Crystal; Symmetry; Case; observed; Functional; Remark; Result
CuAu-ordered GaAlN2; #115; -; -; WC; -; hole effective mass (harmonic mean over directions) 0.510 m_e
cubic zinc telluride; -; (110) plane strained biaxially by -1.5%, remaining dimensions unchanged; unstrained ZnTe (zincblende, F-43m): hole mass 0.65 m_e; DFT-PBEsol; -; "hole effective mass (harmonic mean over directions) 0.192 m_e; energy relative to the unstrained structure 6.589 meV atom⁻¹"
NaNCO; R3m; +0.5% biaxial strain in the (0001) plane; -; DFT (LDA); -; hole effective mass (harmonic mean over directions) 2.240 m_e
KMgP; #129; -; -; LDA (VWN); doubtful; hole effective mass (harmonic mean over directions) 0.722 m_e
β-cristobalite silicon dioxide; #122; -; -; DFT-r2SCAN; doubtful; hole effective mass (harmonic mean over directions) 3.224 m_e
cuprite (dicopper oxide); -; under biaxial strain of -0.5% in the (001) plane; unstrained Cu2O (cuprite, Pn-3m): hole mass 0.7 m_e (single crystal, 1.2 K, magneto-absorption up to 32 T with exciton level fit); LDA (VWN); -; hole effective mass (harmonic mean over directions) 0.371 m_e
K3OI; Pm-3m; at 2 GPa; -; DFT-PBEsol; -; hole effective mass (harmonic mean over directions) 1.142 m_e
B1 strontia; -; under biaxial strain of -0.5% in the (111) plane; -; PBEsol+D3(BJ); doubtful; hole effective mass (harmonic mean over directions) 0.808 m_e